DFT results

GGA-PBEsol gives Ca at the Mg position in spinel Mg2O4V (sublattice concentration 1/8) a lattice constant a of 8.415 Å, a mean distance from the doped site to its 6 nearest neighbours of 2.232 Å and a change in volume per atom of 3.197 %.
r²SCAN gives Ba at the Sr position in As2LaPd2Sr (P-3m1) (sublattice concentration 1/4) a lattice constant a of 4.356 Å, a lattice constant c of 8.548 Å, a mean distance from the doped site to its 12 nearest neighbours of 3.386 Å and a change in volume per atom of 1.406 %.
r²SCAN predicts that GaLaZn2 (Pmma) has a lattice constant a of 5.360 Å, a lattice constant b of 4.122 Å, a lattice constant c of 7.379 Å, a density of 6.913 g/cm³, a mean distance to the nearest neighbour of 2.721 Å and a mean distance from Ga to its 4 nearest neighbours of 2.649 Å.
GGA-PBEsol gives Nb at the Ta position in CrMo2N2Ta (P4mm) (sublattice concentration 1/4) a lattice constant a of 3.028 Å, a lattice constant c of 7.568 Å, a mean distance from the doped site to its 5 nearest neighbours of 2.165 Å and a change in volume per atom of 0.046 %.
r2SCAN+D3(BJ) predicts that Cl at the S position (site 3 of 4) in Pt4S4Se3Te (Pm) (sublattice concentration 1/8) has a lattice constant a of 6.371 Å, a lattice constant b of 3.684 Å, a lattice constant c of 10.41 Å, a mean distance from the doped site to its 3 nearest neighbours of 2.598 Å and a change in volume per atom of 1.705 %.
r²SCAN predicts that Cd at the Zn position (next to 6 Ag and 4 Zn) in Ag7SrZn5 (C2) (sublattice concentration 1/10) has a lattice constant a of 10.77 Å, a lattice constant b of 9.399 Å, a lattice constant c of 5.223 Å, a mean distance from the doped site to its 10 nearest neighbours of 2.873 Å and a change in volume per atom of 1.598 %.
r²SCAN gives ordered AlP0.5As0.5 (R3) a lattice constant a of 9.677 Å and a lattice constant c of 11.85 Å.
r²SCAN gives Cu3Ti5 (P4/mmm) a lattice constant a of 2.896 Å and a lattice constant c of 14.25 Å.
GGA-PBEsol predicts that tetragonal AlPt3 (P4/mbm) has a lattice constant a of 5.446 Å and a lattice constant c of 7.855 Å. Experiment gives it a = 5.465, c = 7.804 Å (GaPt3 type, powder XRD with LaB6 standard).
r²SCAN gives In at the Sn position (9-fold site) in Ga2Sn3Sr3 (P21/m) (sublattice concentration 1/12) a lattice constant a of 4.699 Å, a lattice constant b of 16.16 Å, a lattice constant c of 6.585 Å, a mean distance from the doped site to its 2 nearest neighbours of 2.852 Å and a change in volume per atom of 0.082 %.
r²SCAN gives MoTa3W2 (P3m1) a lattice constant a of 4.584 Å and a lattice constant c of 5.521 Å.
r²SCAN gives Ge substituting for Sn in Cu3Sn (P63/mmc) (1 in 6) a lattice constant a of 5.479 Å, a lattice constant c of 4.243 Å, a mean distance from the doped site to its 12 nearest neighbours of 2.649 Å and a change in volume per atom of -1.844 %.
r²SCAN predicts that FeB-type hafnium monosilicide (Pnma) has a lattice constant a of 6.858 Å, a lattice constant b of 3.772 Å, a lattice constant c of 5.221 Å, a density of 10.16 g/cm³, a mean distance to the nearest neighbour of 2.576 Å and a mean distance from Hf to its 7 nearest neighbours of 2.744 Å. Experimentally, HfSi (Pnma) has a = 6.889, b = 3.772, c = 5.223 Å (diffraction, on the paper's own axes) and a density of 10.27 g/cm³ (FeB type).
r2SCAN+D3(BJ) gives AlGa2InSe4 (P3m1) a lattice constant a of 3.811 Å and a lattice constant c of 32.86 Å.
r²SCAN predicts that In2S3 (indium sulfide) (Fddd) has a lattice constant a of 7.537 Å, a lattice constant b of 10.77 Å, a lattice constant c of 22.73 Å, a density of 4.690 g/cm³, a mean distance to the nearest neighbour of 2.578 Å and a shortest distance between two atoms of 2.569 Å. Experiment gives In2S3 (β, I41/amd) a density of 4.613 g/cm³ (single crystal).
r²SCAN predicts that Ge at the Cd position in sphalerite-type cadmium selenide (sublattice concentration 1/16) has a lattice constant a of 6.147 Å, a mean distance from the doped site to its 4 nearest neighbours of 2.704 Å and a change in volume per atom of 0.645 %.